Simulation summary

With r2SCAN meta-GGA, we obtain for NaScTi2O6 (P21/m) a density of 4.16 g/cm3, a decomposition energy ΔE_d (compound minus competing phases) of 24 meV atom⁻¹ and an energy of cohesion of 6.41 eV atom⁻¹.
With r2SCAN, for the best-conducting or the mean polarisation, we obtain for Nb₅Te₄ (I4/m, No. 87) (remark: above a zero of ε1 at 1.55 eV that is too damped to count) a first plasmon energy E_p (best-conducting or mean polarisation) of 19.86 eV.
With DFT (PBEsol), we obtain for LaRuGeO (P4/nmm) a logarithmic average phonon frequency ω_log of 11.1 meV, a λ_L (clean limit) of 81 nm, a coherence length ξ of the defect-free superconductor of 186 nm, a Fermi-surface variation of the superconducting energy gap Δ of 150 % and a λ × mean-squared phonon energy of 161 meV².
With r2SCAN meta-GGA, we obtain for strontium cyanate (SrC₂O₂N₂) (R3c, No. 161) a net magnetization of 0.00 μB per atom.
Calculations on Ra₂Mg (I4/mmm, No. 139) with isotropic Eliashberg theory in PBEsol yield a superconducting transition temperature from isotropic Eliashberg theory of 0.0 K.
Calculations on Ag₂CuAsS₄ (Pmn2₁, No. 31) with HSE06 hybrid DFT yield a calculated smallest valence-to-conduction band separation at the same k-point of 1.22 eV.
Calculations on Cs2O2 (Cmce) with G0W0@r2SCAN yield a smallest direct quasiparticle gap from G0W0 on top of r2SCAN of 3.84 eV and a smallest vertical gap minus band gap by single-shot GW on r2SCAN orbitals of 0.00 eV.
Calculations on CaZn2P2 (P-3m1) with HSE06+D3 yield an ε_s of 15.3.
Calculations on As₃PS₆ (P1, No. 1) with HSE06 hybrid DFT yield a calculated smallest valence-to-conduction band separation at the same k-point of 2.53 eV.
Calculations on zinc tetracyanoplatinate (ZnPt(CN)₄) (Immm, No. 71) (no spin) with r2SCAN meta-GGA yield an E_form of 0.13 eV atom⁻¹.
With DFT (PBEsol), we obtain for Li2MgPb (F-43m) a mean atomic volume of 20.1 Å³ per atom. In the lab, Li2MgPb (Fm-3m) shows a volume of 19.49 Å³/atom (diffraction).
With DFT (PBEsol), we obtain for Tm₄RuHg₂Tl (P4/mmm, No. 123) (remark: 4f moments left out) a net magnetization of 0.00 μB per atom.